TaVSi in I4/mmm; DFT-r2SCAN; energy of formation -0.61 eV per atom
CsCl-type NaF; r²SCAN0; volume 10.7 Å³ per atom [observed: NaF (Fm-3m): volume = 12.49 Å³/atom (341 K, diffraction)]
KTlBr2 in R-3m; r²SCAN+rVV10; bulk modulus 20 GPa
CaLa2PtO6 in P2_1/c; r²SCAN+rVV10; density 7.41 g/cm³; energy above competing phases -39 meV/atom; cohesive energy 6.22 eV/atom
NaVSi2O6 in Pbcn; r²SCAN+U; largest atomic moment 1.52 μB; magnetisation 0.00 T; lead of parallel spins over the best other order -8 meV per magnetic atom
Li2SrTiO4 in Ama2; DFT-HSE06; calculated least direct gap 6.39 eV
KMn2InTe4 in I-42m; r²SCAN+rVV10; energy of formation -0.60 eV per atom
ordered TlBr0.5Cl0.5 in R-3m; r²SCAN+rVV10; density 6.40 g/cm³; energy above competing phases 36 meV/atom; cohesive energy 2.92 eV/atom
Cs2BiCuBr6 in Fm-3m, spin-paired calculation; DFT-r2SCAN; calculated least direct gap 1.71 eV
Li2Mg3C9Cl8 in P-3m1; r²SCAN+rVV10; net moment 0.00 μB per atom
LiLaP2Se6 in R3; mBJ; calculated excess of the least direct gap over the band gap in mBJ 0.00 eV
BiMnSe2Br in C2/m; r²SCAN+rVV10; density 6.50 g/cm³; cohesive energy 3.36 eV/atom
La2CrO2Cl4 in P-1; r²SCAN+U; density 4.24 g/cm³; energy above competing phases 61 meV/atom
KNaSnSb2 in I-4m2; r²SCAN+rVV10; net moment 0.00 μB per atom
ThCoGaH2 in P-6m2; r²SCAN+rVV10; volume 12.9 Å³ per atom
Na11Mn2I4Cl11 in I-4m2; r²SCAN+U+rVV10; volume 25.6 Å³ per atom